compound  symmetry  case  lab value  theory  K_0 [GPa]
Ti2W2AlC3  P3m1  -  -  PET-OMat-S (machine-learned potential)  209
zinc monoselenide  P6₃mc  lattice parameters set to ZnS values  unstrained ZnSe (cubic, F-43m): bulk modulus = 59.5 GPa (single crystal, 298 K, from single-crystal elastic constants at constant E)  DFT (PBEsol)  123
ordered PbS₀.₂₅Se₀.₇₅  Pmmm  -  -  DFT (PBE)  48
Ti₂Ni  Fm3̄m  -  -  optB86b-vdW  126
GaIn₂As₃  I4̄m2  lattice parameters set to In₂GaP₃ values  -  PET-MAD-S 1.6 (machine-learned potential)  93
4H-gold  P6₃/mmc  -  Au (fcc, Fm-3m): bulk modulus = 167 GPa (ultrasonic)  PET-OMat-S (machine-learned potential)  132
cubic strontium difluoride  Fm3̄m  -  bulk modulus = 69.1 GPa (isothermal, piston-cylinder compression)  DFT (PBE)  65
ZnAl2O4 spinel  Fd-3m  -  bulk modulus = 201.7 GPa (normal spinel, high-pressure powder X-ray diffraction)  r2SCAN meta-GGA  213